First-principles data

According to SevenNet-0 (machine-learned potential), orthorhombic Mg2PN3 (Cmc2_1, #36) has a volume of 11.0 Å³ per atom. Experiment gives Mg2PN3 (Cmc21) a volume of 10.87 Å³/atom (diffraction).
At the DFT-r2SCAN level, tetragonal MnCr (P4/nmm, #129) (m/n superlattice, m = 4, n = 4) shows a density of states within about 0.4 eV of the Fermi level of 1.094 states/eV per atom.
At the DFT-r2SCAN level, orthorhombic TaNbN2 (Pmm2, #25) (m/n superlattice, m = 1, n = 1) shows a density of states within about 0.4 eV of the Fermi level of 0.124 states/eV per atom.
According to DFT-r2SCAN, rhombohedral PtAu3 (R-3m, #166) has a lattice constant a of 2.877 Å, a lattice constant c of 28.31 Å, a density of 19.30 g/cm³, a mean distance to the nearest neighbour of 2.859 Å and a mean distance from Au to its 12 nearest neighbours of 2.887 Å.
According to AM05, monoclinic Ir4In3Pb3 (P2/m, #10) (m/n superlattice, m = 1, n = 1) has a density of states within about 0.4 eV of the Fermi level of 0.454 states/eV per atom.
According to DFT-r2SCAN, orthorhombic W2IrPt (Pmm2, #25) (m/n superlattice, m = 1, n = 1) has a volume of 15.1 Å³ per atom.
According to DFT-PBEsol, hexagonal CaAg2 (P6/mmm, #191) has a reflectance at 589 nm of 67.60 %, a refractive index at 589 nm of 1.798, an extinction coefficient at 589 nm of 3.791, a refractive index at 193 nm of 0.963 and an extinction coefficient at 193 nm of 1.408.
According to BEEF-vdW, hexagonal V4AlInC2 (P-6m2, #187) (m/n superlattice, m = 1, n = 1) has a formation energy of -0.43 eV per atom.
According to rev-vdW-DF2, orthorhombic SnPbO2 (Pma2, #28) (m/n superlattice, m = 1, n = 1) has a volume of 18.8 Å³ per atom.
At the DFT-r2SCAN level, Ba2Sr2SeSTe2 (Pm) (2 + 2 superlattice) shows a computed band gap of 2.02 eV.
According to SevenNet-0 (machine-learned potential), trigonal Hg5ZnSeSTe4 (P3m1, #156) (m/n superlattice, m = 1, n = 1) has a shear modulus (Hill average) of 8.32 GPa, a Young's modulus (Hill average) of 23.16 GPa, an elastic constant C11 of 45.89 GPa, an elastic constant C12 of 28.22 GPa, an elastic constant C13 of 28.63 GPa and an elastic constant C33 of 62.50 GPa.
At the DFT-PBEsol level, cubic SrTiO3 (Pm-3m, #221) shows a median energy of the optical transitions of 5.886 eV.
At the TM level, tetragonal TiGeO4 (I4_1/amd, #141) (remark: doubtful) shows a hole mass (harmonic mean over directions) of 1.387 m_e.
According to HSEsol, CrHfN2 (I41/amd) has a computed band gap of 0.00 eV.
At the SevenNet-l3i5 (machine-learned potential) level, monoclinic Mg4Y6AlZn (P2/m, #10) (m/n superlattice, m = 1, n = 1) shows a formation energy of -0.21 eV per atom.
According to r2SCAN+rVV10, a nanosheet of PbAt2 (2L, θ = 180°, At atop Pb) has an electron affinity of 3.81 eV.